Calculated properties

With DFT-r2SCAN, we obtain for Al substituting for Zn (site 3 of 3) in MgZn3O4 (P3m1) (1 in 12) a lattice constant a of 3.249 Å, a c lattice constant of 10.37 Å, a mean dopant–neighbour distance over the 4 closest atoms of 1.804 Å and a lattice volume change on a per-atom basis of -0.078 %. Calculations on the MoTi (110) surface (Pm-3m) (thickness t = 11.1 Å) with WC yield a calculated E_gap of 0.0 eV. Calculations on the PdTe2 (111) surface (Pa-3) (thickness t = 3.8 Å) with DFT-HSE06 yield a calculated E_gap of 0.0 eV. When bulk PdTe2 (P-3m1) is measured, the band gap is 0 eV (a metal, no gap). Calculations on Na6CuAgO4 (R-3) with PBEsol+U yield an average volume per atom of 15 Å3/atom. With DFT-r2SCAN, we obtain for a vanadium substitutional on tantalum in TaW2Si6 (C2/m) (1/5 substitution) a lattice constant a of 8.517 Å, a b-axis length of 3.220 Å, a c lattice constant of 9.666 Å, a mean dopant–neighbour distance over the 10 closest atoms of 2.595 Å and a lattice volume change on a per-atom basis of -0.849 %. With DFT-PBE, we obtain for a (111)-cut slab of NiCu2 (approximately 13 Å thick, with Ta on the outermost Cu sites) a net magnetic moment μ of 0.1 μ_B/atom. Calculations on the tetragonal AgInS2 (110) surface (thickness t = 8.4 Å) with DFT-PBE yield an ionization potential (IP) of 5.8 eV. With DFT-PBEsol, we obtain for a neutral Ni interstitial in NiS (P-3m1) (36-atom cell) a maximum displacement of a host atom from its unrelaxed position of 1.163 Å. Calculations on the SC16 AlAs (001) surface (thickness t = 7.0 Å) with DFT-r2SCAN yield an ionization potential (IP) of 5.9 eV. As measured, AlAs (F-43m) has an ionisation energy of 6 eV. Calculations on the alpha-PbO2-type SnO2 (001) surface (thickness t = 7.9 Å) with DFT (LDA) yield a calculated E_gap of 0.6 eV. Measurements on SnO2 (Pbcn) find a band gap of 3.74 eV (film, optical transmission). With PET-MAD-S 1.6 (machine-learned potential), we obtain for Si9C (R3m) an elastic constant C44 of 58.72 GPa. Calculations on ordered Mg0.5Cd0.5Se (P3m1) with DFT-PBE yield a formation enthalpy of -0.9 eV atom⁻¹. Calculations on the neutral V(W) defect (next to 6 S) in WSeS (P-6m2) (36 atoms/cell) with HSE06@PBE yield a calculated width of the largest electronic gap close to E_F of 0.699 eV and a calculated E_LUMO − E_HOMO of 0.699 eV. When WSeS (P3m1) is measured, the optical gap is 1.9 eV (film, 1 layer, 0 K, photoluminescence). Calculations on the Pt2Si3 (0001) surface (P6_3/mmc) (thickness t = 18.2 Å) with DFT (LDA) yield a work function of 4.6 eV. Calculations on Mo4Re (C2/m) with DFT-PBE yield a calculated E_gap of 0.0 eV. With DFT-PBE, we obtain for the TaNbO5 (010) surface (P2_1/m) (thickness t = 9.6 Å) a conduction band minimum below the vacuum level of 4.0 eV. With PET-OMAD-S (machine-learned potential), we obtain for the CsCl-type ScRu (110) surface (thickness t = 11.2 Å) a surface energy σ of 2.0 J/m^2. Calculations on TaReSi4 (C2/m) with DFT-PBE yield a shortest interatomic distance of 2.634 Å. With DFT-PBEsol, we obtain for the Mg5Ge (10-10) surface (R32) (thickness t = 9.4 Å) a N(E) within ~0.2 eV of E_F of 0.398 states/eV per atom. With revPBE, we obtain for the Au3Cd2 (001) surface (C2/m) (thickness t = 9.5 Å) a N(E) within ~0.2 eV of E_F of 0.294 states/eV per atom. Calculations on the neutral O(i) defect in Sc2InAlO6 (R3) (pure-element reservoirs, 40-atom supercell) with DFT-r2SCAN yield a defect formation enthalpy ΔH_f of 1.7 eV. With mBJ, we obtain for Hf substituting for Sn in 2H-SnS2 (P-3m1) (1 in 9) a calculated width of the largest electronic gap close to E_F of 1.667 eV and a calculated E_LUMO − E_HOMO of 1.667 eV. In the lab, undoped SnS2 (P-3m1) shows a band gap of 2.29 eV (300 K, piezoreflectance). Calculations on the (100) surface of AlPS4 (I-4) (8.3 Å film) with DFT-r2SCAN yield a calculated E_gap of 2.3 eV. Calculations on the neutral V(Te) defect (site 1 of 3) in WMoSeTe3 (P3m1) (pure-element reservoirs, 24-atom supercell) with rev-vdW-DF2 yield a defect formation enthalpy ΔH_f of 2.5 eV. With DFT-PBE, we obtain for the C49 HfSi2 (110) surface (Cmcm) (thickness t = 7.1 Å) a calculated E_gap of 0.0 eV. Measurements on bulk HfSi2 (Cmcm) find a band gap of 0 eV (metallic, no gap). With r2SCAN+D3(BJ), we obtain for an isolated sheet of Sn3SSe5 (Cm) (1 layer thick) a formation enthalpy of -0.4 eV atom⁻¹. Calculations on a sheet of BN (P-6m2) (1 layer) with rev-vdW-DF2 yield a calculated lowest direct bandgap of 4.672 eV. As measured, BN (hexagonal (layered), P63/mmc) has a smallest direct gap of 6.42 eV (film, 300 K, photocurrent excitation spectroscopy). Calculations on the (010) surface of TiTaAl4 (Amm2) (5.9 Å film) with DFT-r2SCAN yield a work function of 4.3 eV. With PET-OMat-S (machine-learned potential), we obtain for an isolated sheet of SnGe2Sb6Te12 a formation enthalpy of -0.1 eV atom⁻¹. Calculations on the RuCuAl2 (110) surface (P4/mmm) (thickness t = 8.6 Å) with DFT-PBE yield a work function of 4.7 eV. Calculations on the (010) surface of W3MoSi8 (Cmmm) (11.8 Å film) with PW91 yield a work function of 4.5 eV. With DFT-PBE, we obtain for an isolated sheet of MoW2S3Te3 a mean nearest-neighbor separation of 2.530 Å, a separation of the outermost nuclei along the surface normal of 3.384 Å, a lattice constant a of 5.835 Å, a mean interatomic distance between tungsten and its 6 nearest neighbouring atoms of 2.582 Å and a mean interatomic distance between molybdenum and its 6 nearest neighbouring atoms of 2.585 Å.